DFT (LDA) gives vanadium replacing zirconium in hexagonal ZrWS4 (P-6m2, #187) (1 in 4) (remark: doubtful: it includes the strain energy of another functional's geometry) a substitution energy of 1.09 eV.

DFT (PBE) predicts that hexagonal ZrSiC2 (P6_3mc, #186) has a CBM effective mass of 0.24 m_0.

DFT (PBEsol) predicts that Ba4Si7Ge (C2) has a volume of 25.2 Å³/atom.

DFT (LDA) predicts that silicon replacing phosphorus in tetragonal Mg2SnPCl3 (P4/mmm, #123) (1 in 4) has a lattice constant a of 5.356 angstrom, a cell parameter along the c axis of 5.392 angstrom, a mean distance between the dopant and its 6 nearest neighbours of 2.677 angstrom and a per-atom volume change ΔV/V0 of 0.619 %.

DFT (PBE) predicts that D019 Mg3Sn(0001) surface (10.3 Å film) has a workfunction of 3.32 eV.

SCAN predicts that an isolated sheet of orthorhombic SnO (Pmn2_1, #31) (1 layer) has a calculated electronic band gap of 2.87 eV. As measured, SnO (P4/nmm) has an optical gap of 4.2 eV (nanostructure, 1 layer, electron energy-loss onset).

DFT (PBEsol) predicts that orthorhombic perovskite NaSbO3(100) surface (8.2 Å film) has an ionization energy of 6.26 eV.

PBE+D3(BJ) gives nitrogen replacing selenium in hexagonal WSSe (P-6m2, #187) (1 in 8) (remark: doubtful) a total spin magnetic moment of the cell of 0.118 Bohr magnetons and a largest atomic spin magnetic moment of 0.018 Bohr magnetons.

DFT (PBE) predicts that a neutral calcium-site vacancy in C15 CaPd2 (Fd-3m, #227) (24-atom cell, Pd-rich) (remark: doubtful: it includes the strain energy of another functional's geometry) has an E_form of -0.13 eV.

PET-OMat-S+D3(BJ) (machine-learned potential) predicts that monoclinic Mg2Cd2HgSe5 (C2, #5) has an E_form of -0.73 eV per atom.

WC predicts that trigonal NbVN2(11-20) surface (P3m1, #156) (6.1 Å film) has an ionization energy of 4.06 eV.

PW91 predicts that an isolated sheet of monoclinic Ge2Sb4S3Te5 (Pm, #6) (1 layer) (remark: doubtful) has an ionization energy of 5.31 eV.